DFT results

1. Pt4Sb (I4/m): PET-MAD-S 1.6 (machine-learned potential) lowest Γ-point phonon frequency excluding acoustic modes (imaginary reported as negative) 76.21 1/cm
2. tetragonal Al2BaGa2Sr (P4mm): SevenNet-0 (machine-learned potential) cell volume per atom 27.5 A^3/atom
3. rhombohedral AlInO3 (R3m), 3 GPa: DFT-PBEsol lowest Γ-point phonon frequency excluding acoustic modes (imaginary reported as negative) 182.5 1/cm, κ_l,avg (300 K) 31.83 W/mK, in-plane (⊥ c) lattice thermal conductivity at room temperature 34.19 W/mK, lattice thermal conductivity κ_L along c at room temperature 27.12 W/mK, lattice thermal conductivity (κ_xx + κ_yy + κ_zz)/3 at room temperature with one isotope per element 31.89 W/mK
4. tetragonal AsHgLaO (P4/nmm): DFT (LDA) lowest Γ-point phonon frequency excluding acoustic modes (imaginary reported as negative) 39.56 1/cm
5. La3SbBi2 (P-3m1): r²SCAN+SOC formation energy from the elements -1.38 eV atom⁻¹
6. ZrRhPt (P63/mmc): DFT-HSE06 B_0 213 GPa
7. CaLaYAg (P4mm): DFT-PBEsol (remark: without LO-TO splitting) highest phonon wavenumber at q = 0 (without LO–TO splitting) 153 1/cm
8. monoclinic H2KN (P2_1/m): optB88-vdW formation energy from the elements -0.44 eV atom⁻¹; vs observed: formation enthalpy = -0.334 eV/atom (298 K)